DFT results

DFT-r2SCAN predicts that Cs$_{3}$NiO$_{2}$(O$_{2}$)$_{2}$ in P$\bar{1}$ has a volume of 23 Å³/atom.
HSEsol gives Cs2PdBr5 in I4/mmm a volume of 37 Å³/atom.
r²SCAN+U predicts that CrAs$_{2}$O$_{7}$ in C2/c has a volume of 13 Å³/atom.
In the lab, LuNi2 (Fd-3m) shows a volume of 14.69 Å³/atom (diffraction). DFT-r2SCAN gives LuNi2 Laves phase in Fd-3m a volume of 14 Å³/atom.
Measurements on CsCuBr3 (C2221) find a volume of 30.98 Å³/atom (diffraction). DFT-r2SCAN predicts that cesium copper tribromide in Pm$\bar{3}$m has a volume of 28 Å³/atom.
Experiment gives SnSe (Fm-3m) a volume of 27.27 Å³/atom (diffraction). HSEsol gives rock-salt SnSe in Fm-3m a volume of 26 Å³/atom.
When CuHgSeBr (Pmma) is measured, the volume is 25.45 Å³/atom (diffraction). r²SCAN+rVV10 gives CuHgSeBr in Pmma a volume of 25 Å³/atom.
DFT-r2SCAN predicts that FeRu in Pm-3m has a volume of 13 Å³/atom.
r²SCAN+rVV10 gives Pa$_{3}$TiSb$_{5}$ in P6$_{3}$/mcm a volume of 25 Å³/atom.
r²SCAN+D3 predicts that HgAuSCl in Pbcm has a volume of 25 Å³/atom.
DFT-r2SCAN predicts that C14 CrBe$_{2}$ (non-spin-polarized) has a volume of 9 Å³/atom.
DFT-r2SCAN gives Lu$_{2}$Th$_{3}$C in R$\bar{3}$m a volume of 26 Å³/atom.
r²SCAN+U+rVV10 gives V$_{2}$O$_{3}$F$_{3}$ in Pm a volume of 12 Å³/atom.
r²SCAN+U predicts that LiMnFeO$_{4}$ in Pmn2$_{1}$ has a volume of 10 Å³/atom.
r²SCAN+rVV10 gives TiNbTe4 in P2/m a volume of 27 Å³/atom.
r²SCAN+rVV10 predicts that Na3VCl6 in P21/c has a volume of 22 Å³/atom.
Experimentally, AgI (F-43m) has a volume of 34.31 Å³/atom (diffraction). r²SCAN+D4 predicts that silver iodide in F$\bar{4}$3m has a volume of 35 Å³/atom.
r²SCAN+U predicts that CoMn2F6 in Immm has a volume of 11 Å³/atom.
Experimentally, CsAgCl2 (Cmcm) has a volume of 29.84 Å³/atom (diffraction). HSEsol predicts that orthorhombic CsAgCl$_{2}$ has a volume of 29 Å³/atom.
r²SCAN+rVV10 predicts that Li$_{2}$Mn$_{3}$Te$_{4}$ in I$\bar{4}$2m has a volume of 28 Å³/atom.
DFT-r2SCAN gives Zr$_{5}$Al$_{3}$O in P6$_{3}$/mcm a volume of 18 Å³/atom.
DFT-r2SCAN predicts that Ba$_{2}$CdTl$_{2}$Pb in P3m1 has a volume of 34 Å³/atom.
DFT-r2SCAN gives lead sulfate in I$\bar{4}$2m a volume of 15 Å³/atom.
r²SCAN+D4 predicts that NbBr$_{2}$Cl$_{2}$ in P$\bar{1}$ has a volume of 28 Å³/atom.